First-principles data

GGA-PBEsol run on Mo4SSeTe6, 2D sheet, +3% biaxial strain in its plane finished: average nearest-neighbor distance ⟨dNN⟩ = 2.624 Å, thickness between the outermost atoms = 10.13 Å, minimum first-shell distance around Te = 2.673 Å, largest Te–ligand distance in the first coordination shell = 2.856 Å
GGA-PBEsol run on TbYAl4 in P6/mmm, -2.4% biaxial strain in the (11-20) plane finished: unit-cell parameter a = 4.454 Å, unit-cell edge length c = 6.756 Å, ρ = 5.001 g/cc, average nearest-neighbor distance ⟨dNN⟩ = 2.724 Å, minimum first-shell distance around Tb = 3.045 Å, largest Tb–ligand distance in the first coordination shell = 3.378 Å
GGA-PBE run on MnFe2Ni2 in #123 (remark: doubtful) finished: density of electronic states g(E) within roughly 0.2 eV on either side of the Fermi level = 1.015 states/eV per atom, spin polarisation near the Fermi level = 13.00 %, maximum spin magnetic moment on a single atom = 2.628 Bohr magnetons
GGA-PBEsol run on Al3NPAs in #156 finished: ΔHf = -0.48 eV/atom
r²SCAN run on Na3Bi in P63/mmc, on the lattice of Na3Sb finished: average nearest-neighbor distance ⟨dNN⟩ = 3.113 Å, average distance from the Bi site to its 11 nearest neighbors = 3.296 Å
GGA-PBEsol run on Ba2ZrTiO6 in #225, +1.5% biaxial strain in the (001) plane finished: energy difference ΔE with respect to the unstrained lattice = 6.147 meV per atom, average in-plane stress (tensile positive) = 4.964 GPa
SevenNet-l3i5 (machine-learned potential) run on GeSiO4 in C2, +3% biaxial strain in the (001) plane finished: energy difference ΔE with respect to the unstrained lattice = 6.058 meV per atom, average in-plane stress (tensile positive) = 1.962 GPa
GGA-PBEsol run on HfZr2Nb2N5 in #8, +3% uniaxial strain along [010] finished: density of electronic states g(E) within roughly 0.2 eV on either side of the Fermi level = 0.328 states/eV per atom, applied uniaxial stress (σ > 0 for tension) = 10.54 GPa
GGA-PBE run on InGaAl2O6 in R3, +1.6% biaxial strain in the (0001) plane, other dimensions held (remark: doubtful) finished: harmonic average of the effective mass of holes over crystal directions = 1.832 m0
GGA-PBEsol run on Cr2VWMn4 in #166, +1.5% biaxial strain in the (0001) plane finished: volume per atom = 11.7 Å³/atom
CHGNet 0.3.0 (machine-learned potential) run on IrCoAl2 in #123, +1.6% uniaxial strain along [100] finished: energy difference ΔE with respect to the unstrained lattice = 1.057 meV per atom, applied uniaxial stress (σ > 0 for tension) = 1.719 GPa
HSE run on WMoS2Se2, 2D sheet, +3.2% biaxial strain in its plane (remark: doubtful) finished: ionization potential (IP) = 5.69 eV
SCAN run on Ta2Si3C5 in #160 (remark: doubtful: it includes the strain energy of another functional's geometry) finished: ΔHf = -0.11 eV/atom
r2SCAN+D3(BJ) run on zirconium triselenide in #11 finished: unit-cell parameter a = 5.426 Å, lattice parameter b = 3.759 Å, unit-cell edge length c = 9.475 Å, ρ = 5.687 g/cc, average nearest-neighbor distance ⟨dNN⟩ = 2.540 Å, lattice parameter β (conventional cell) = 97.45 deg [experimental value: a = 5.415, b = 3.753 Å (monoclinic quasi-1D ZrSe3, 300 K, powder XRD, on the paper's own axes)]
MACE-MPA-0 (machine-learned potential) run on K2Mn2PAs in #99 (remark: doubtful: it relaxed to a cell whose proportions differ from the given one's by over 8%) finished: G_Hill = 8.10 GPa, aggregate Young's modulus Y (VRH) = 21.03 GPa, Poisson's ratio (Voigt–Reuss–Hill average) = 0.298, polycrystalline longitudinal elastic wave velocity vl = 3.052 km s⁻¹, isotropic aggregate VS = 1.637 km s⁻¹, Debye temperature from elastic constants = 181.6 K
r2SCAN+D3(BJ)-ATM run on S in P3121 finished: bulk elastic modulus = 16 GPa [experimental value: S (orthorhombic, Fddd): bulk modulus 7.7 GPa]